DFT results

Task: estimate the r2SCAN result for Ba2MgS3 [Pnma].
Answer: V/N 28.0 Å³ per atom

Task: estimate the r2SCAN+rVV10 result for trigonal Ba2XeO6 [P-3m1].
Answer: V/N 14.6 Å³ per atom

Q: What does r2SCAN give for cubic RuTaAs [F-43m]?
A: The V/N is 17.4 Å³ per atom.

Q: What does SCAN give for orthorhombic AlBe2HgCuTe5 [C222]?
A: The V/N is 26.5 Å³ per atom.

Q: What does r2SCAN give for orthorhombic NiCo5GeSi [Pmmn]?
A: The V/N is 10.9 Å³ per atom.

Task: estimate the r2SCANh result for tetragonal TcW7AgBa23O48 [I4mm].
Answer: V/N 16.9 Å³ per atom

Task: estimate the r2SCAN result for rhombohedral Co4Ge3As [R3].
Answer: V/N 12.3 Å³ per atom

Task: estimate the r2SCAN+rVV10 result for Mg4Sn2Te3I6 [P-3m1].
Answer: V/N 32.9 Å³ per atom

Task: estimate the r2SCAN result for monoclinic Tl2Si2O7 [P21/c].
Answer: V/N 12.7 Å³ per atom

Task: estimate the r2SCAN result for orthorhombic Ru8Ni4Ca4KP12 [Cmmm].
Answer: V/N 17.5 Å³ per atom

Q: What does r2SCAN give for orthorhombic Sn8Ti3GeO16 [C222]?
A: The V/N is 15.2 Å³ per atom.

Q: What does r2SCAN give for trigonal In2Ti5B8 [P-3m1]?
A: The V/N is 10.9 Å³ per atom.

Q: What does r2SCAN give for monoclinic BeCu2SiTe4 [Pc]?
A: The V/N is 25.1 Å³ per atom.

Task: estimate the r2SCAN result for cubic Ti10Sc6C15 [Im-3m].
Answer: V/N 11.3 Å³ per atom

Q: What does r2SCAN+U give for WSi2O6 [C2/c]?
A: The V/N is 12.6 Å³ per atom.

Task: estimate the r2SCAN result for Ag8Ru8O27 [P1].
Answer: V/N 11.7 Å³ per atom

Task: estimate the r2SCAN result for tetragonal In3NiCu4Te8 [P-4].
Answer: V/N 28.8 Å³ per atom

Q: What does r2SCAN+rVV10 give for hexagonal LuKO2 [P63/mmc]?
A: The V/N is 15.1 Å³ per atom.

Task: estimate the r2SCAN result for Li13ScHf5N12 [P31m].
Answer: V/N 9.6 Å³ per atom

Q: What does r2SCAN give for Ba2ZnS3 [Pnma]?
A: The V/N is 26.9 Å³ per atom.
When it is measured, the volume is 26.74 Å³/atom (diffraction).

Q: What does r2SCAN+rVV10 give for trigonal Hf9Bi6Te16 [P3]?
A: The V/N is 32.4 Å³ per atom.

Task: estimate the r2SCAN+rVV10 result for CsRbNi9In11 [P-3m1].
Answer: V/N 20.9 Å³ per atom

Task: estimate the r2SCAN+rVV10 result for monoclinic HfSe2Cl2 [C2/m].
Answer: V/N 24.4 Å³ per atom

Q: What does r2SCANh give for rhombohedral Al15Ga16Si2As31 [R3m]?
A: The V/N is 22.6 Å³ per atom.

Q: What does r2SCAN+rVV10 give for orthorhombic Ni5TaPoSe [Cmmm]?
A: The V/N is 16.1 Å³ per atom.

Task: estimate the r2SCAN result for cubic Nb6Zr20CaN27 [Fm-3m].
Answer: V/N 11.8 Å³ per atom

Q: What does r2SCAN+rVV10 give for trigonal CuYTe2 [P-3m1]?
A: The V/N is 28.3 Å³ per atom.

Q: What does r2SCAN give for rhombohedral MgLiB3C3 [R-3c]?
A: The V/N is 8.8 Å³ per atom.

Q: What does r2SCAN+rVV10 give for cubic Hg3As2Se6 [I-43m]?
A: The V/N is 30.1 Å³ per atom.

Q: What does r2SCAN give for rhombohedral Cu21Pt8Mg14Ba2 [R3m]?
A: The V/N is 16.4 Å³ per atom.

Task: estimate the r2SCAN+rVV10 result for Na3Cu26 [Cmcm].
Answer: V/N 13.9 Å³ per atom

Q: What does r2SCAN+rVV10 give for orthorhombic SbIF2 [Pmn21]?
A: The V/N is 26.6 Å³ per atom.